DFT results

Crystal	Symmetry	Case	Functional	Remark	Result	observed
trigonal SrMgCu2Zn2	P-3m1	-	HISS	-	atomic volume 20.1 Å³ per atom	-
tetragonal LiYS2	P4/mmm	-	HSE06	-	cell length a 3.901 angstrom; unit cell dimension c 5.281 angstrom; volumetric mass density 3.305 g cm⁻³; mean nearest-neighbor separation 2.640 angstrom	-
GaY4N5	Imm2	-	r2SCAN	-	directionally averaged hole effective mass (harmonic mean) 2.432 m_0	-
GaAlN2	I-42d	-0.75% biaxial strain in the (001) plane	PBEsol	-	theoretical band gap 2.89 eV	-
orthorhombic Ni2Al	Cmc21	-	r2SCAN	-	atomic volume 11.6 Å³ per atom	-
monoclinic CoPtCu10	C2/m	at 6 GPa	PBEsol	-	atomic volume 11.3 Å³ per atom	-
SrCaS2O8	R-3	-	r2SCAN	-	atomic volume 12.9 Å³ per atom	-
Al4CO4	Cmc21	-	LMBJ	-	theoretical minimum vertical band gap 5.840 eV	-
rhombohedral CsBrF2	R-3m	+1.5% biaxial strain in the (0001) plane, other dimensions held	vdW-DF-C09	-	theoretical minimum vertical band gap 2.888 eV	-
cubic Gd3ScO	Pm-3m	at 3 GPa	PBEsol+SOC	not the ground state	net spin moment 4.27 μB/atom	-
tetragonal W4GeSi7	P4mm	-	MACE-MPA-0 (machine-learned potential)	-	atomic volume 13.7 Å³ per atom	-
cubic Mg7Zn	Fm-3m	-	PBEsol+D3	doubtful: the k-mesh, or the interpolation on it, may be too coarse	electronic DOS in a window of about ±0.2 eV centered on the Fermi energy 0.452 states/eV per atom	-
BaMgZnGa2	I-4m2	-1% uniaxial strain along [110]	MACE-MPA-0 (machine-learned potential)	without LO-TO splitting	highest phonon wavenumber at q = 0 (without LO–TO splitting) 208 1/cm	-
AgCu2AsSe4	I-42m	-	PBEsol	-	electronic DOS in a window of about ±0.2 eV centered on the Fermi energy 0.204 states/eV per atom; Hill-averaged shear modulus GH 19.97 GPa; E_VRH 54.51 GPa; C11 85.70 GPa; C12 62.76 GPa; C13 58.24 GPa	-
rhombohedral SrZnO2	R-3m	-	SevenNet-l3i5 (machine-learned potential)	-	K0 61 GPa	-
trigonal ZrSn2S5Se	P3m1	-	PET-OMat-S+D3(BJ) (machine-learned potential)	-	atomic volume 22.9 Å³ per atom	-
rhombohedral BaCuZn2	R-3m	-	PBEsol	-	formation enthalpy -0.14 eV atom⁻¹	-
cubic MnGa4	Im-3m	at 4 GPa	r2SCAN	-	cell length a 5.496 angstrom; volumetric mass density 6.679 g cm⁻³; mean nearest-neighbor separation 2.380 angstrom; shortest center-to-vertex distance in the Ga coordination polyhedron 2.380 angstrom; first-shell Ga bond distance (max.) 2.380 angstrom; relative volume variation -4.033 %	MnGa4 (cubic PtHg4 type, Im-3m) at ambient pressure: a = 5.596 Å (300 K, powder X-ray diffraction)
reidite (ZrSiO4)	I41/a	+2.4% biaxial strain in the (001) plane	HSE06	-	cell length a 4.842 angstrom; unit cell dimension c 10.27 angstrom; volumetric mass density 5.058 g cm⁻³; mean nearest-neighbor separation 1.751 angstrom; shortest center-to-vertex distance in the Si coordination polyhedron 1.662 angstrom; first-shell Si bond distance (max.) 1.662 angstrom	unstrained ZrSiO4 (I41/a): a = 4.738, c = 10.506 Å; unstrained ZrSiO4 (scheelite type, I41/a): density 5.19 g/cm³
tetragonal ZnInAlS4	I-4	-1.5% biaxial strain in the (100) plane	DD-RSH-CAM	-	theoretical band gap 3.88 eV	-
CaAl2SeTe3	P1	-	HSE06	doubtful: the cells may differ in a second way, such as a distortion that only some of them made, so their differences needn't come from the stated change	theoretical minimum vertical band gap 3.570 eV	-
tetragonal HfIr2Si2	I4/mmm	on the lattice of HfNi2Si2	r2SCAN	without LO-TO splitting	highest phonon wavenumber at q = 0 (without LO–TO splitting) 718 1/cm	-
chalcopyrite AgFeSe2	-	-	mTASK	-	theoretical band gap 1.23 eV	band gap 0.23 eV (chalcopyrite)
V3Mo2Rh	P4/mmm	-	HSE06	-	theoretical band gap 0.00 eV	-